{"formula": "GaLiSe2", "sg": "I-42d", "measured": "band gap = 3.3 eV (powder, diffuse reflectance)", "xc": "CAM-B3LYP+SOC", "calculated band gap [eV]": 5.63}
{"formula": "SrSiF", "sg": "R-3m", "xc": "HSE06", "calculated band gap [eV]": 0.87}